LiCuSb [P63mc] by PBE+D3 -> theoretical electronic band gap 0.00 eV
ordered Sc₀.₂₅Ga₀.₂₅Al₀.₅N [P3m1] by r2SCAN meta-GGA -> theoretical electronic band gap 3.29 eV
ordered In₀.₂₅Sc₀.₂₅Al₀.₅N [P3m1], external pressure of 6 GPa by DFT (PBE) -> theoretical electronic band gap 1.70 eV
AsSbSTe₂, nanosheet, +2% equibiaxial in-plane strain by DFT (PBE) -> theoretical electronic band gap 0.63 eV
NaLaHf₂Se₆ [Amm2] by DFT (PBE) -> theoretical electronic band gap 0.39 eV
ordered Ga₀.₇₅Al₀.₂₅P [P3m1], under uniaxial strain of +2% in the [0001] direction, other dimensions fixed by GW (G0W0 from PBEsol) -> theoretical electronic band gap 2.00 eV
PdAuSn8 [C222] by WC -> theoretical electronic band gap 0.00 eV
SnSi₅C₆ [P3m1], uniaxial [112̄0] strain of +3% by HSE06@PBE -> theoretical electronic band gap 1.29 eV
tellurium (Te) [Pm3̄m], ε_biax = -1% in the (001) plane by DFT-LDA -> theoretical electronic band gap 0.00 eV; vs lab value: unstrained Te (hexagonal, P3121): band gap 0.32 eV (electrical conductivity)
ordered W₀.₅Mo₀.₅N [P3m1], ε_biax = -1% in the (101̄0) plane by DFT (PBEsol) -> theoretical electronic band gap 0.00 eV
hcp elemental lithium [P6₃/mmc], ε_biax = +3.6% in the (112̄0) plane by PBE+D3 -> theoretical electronic band gap 0.00 eV; vs lab value: unstrained Li (bcc, Im-3m): band gap 0 eV (a metal, no gap)
barium zinc oxide (BaZnO₂) [P3₁21], ε_biax = +1.5% in the (0001) plane by DFT (PBE) -> theoretical electronic band gap 2.24 eV
ordered Ga₀.₈Al₀.₂As₀.₈Sb₀.₂ [Imm2], uniaxial [001] strain of -2.4% by PBE0 -> theoretical electronic band gap 1.35 eV
SbTaCl₈ [Cmmm], external pressure of 1 GPa by HSE06@PBE -> theoretical electronic band gap 1.97 eV
In₃PAs₂ [Pmm2] by HSE06 hybrid DFT -> theoretical electronic band gap 0.66 eV; vs lab value: In3PAs2 (alloy, F-43m): band gap 0.7 eV (0 K, transmission edge and photoluminescence)
Li₂BiNbO₆ [Amm2], uniaxial [010] strain of +3% by B3LYP -> theoretical electronic band gap 2.15 eV
ordered Cd₀.₅Zn₀.₅O [Pmn2₁] by PBE0@PBE -> theoretical electronic band gap 2.17 eV
Pb₂TiSnO₆ [Pmm2] by r2SCAN meta-GGA -> theoretical electronic band gap 2.70 eV
ordered In₀.₅Ga₀.₅As [P3m1], ε_biax = +0.75% in the (112̄0) plane by HSE06 hybrid DFT -> theoretical electronic band gap 0.30 eV; vs lab value: unstrained In0.5Ga0.5As (alloy, F-43m): band gap 0.81 eV
magnesium monoxide (MgO) by DFT-LDA -> theoretical electronic band gap 5.04 eV; vs lab value: band gap 7.8 eV (rock-salt, approximate)
Ga2InN3 [P3m1] by HSE06 hybrid DFT -> theoretical electronic band gap 1.59 eV
SnPtS₄ [P3m1], ε_biax = +0.8% in the (0001) plane by WC -> theoretical electronic band gap 0.56 eV
monoclinic HfO2 [P21/c] by HSE06@PBE -> theoretical electronic band gap 5.88 eV; vs lab value: band gap 6.0 eV (monoclinic, approximate)
LuAgZnP₂ [P3m1] by HSE06@PBE -> theoretical electronic band gap 1.02 eV
CsAgO [I4/mmm], I4/m before relaxation by DFT (PBE) -> theoretical electronic band gap 1.43 eV
Li₂VBiO₆ [R3], same cell size and shape as Li₂NbBiO₆ by AM05 -> theoretical electronic band gap 0.90 eV
CaZn₃O₄ [Fmm2], I4̄ ordering by RPBE -> theoretical electronic band gap 1.73 eV
MgRuP2 [R3m], at 3 GPa by DFT (PBEsol) -> theoretical electronic band gap 0.00 eV
MoSeTe [P6₃mc] by rev-vdW-DF2 -> theoretical electronic band gap 0.72 eV
Na₆SbBi [P6̄m2] by HSE06 hybrid DFT -> theoretical electronic band gap 0.47 eV
GaAl3O6 [R3] by PW91 -> theoretical electronic band gap 4.57 eV; vs lab value: GaAl3O6 (alloy, R-3c): band gap 7.88 eV (film, XPS energy-loss onset)
ordered Cd₀.₂₅Mg₀.₅Zn₀.₂₅O [Pm], +1.12% shear, axes [010] and [001] by DFT (PBEsol) -> theoretical electronic band gap 1.41 eV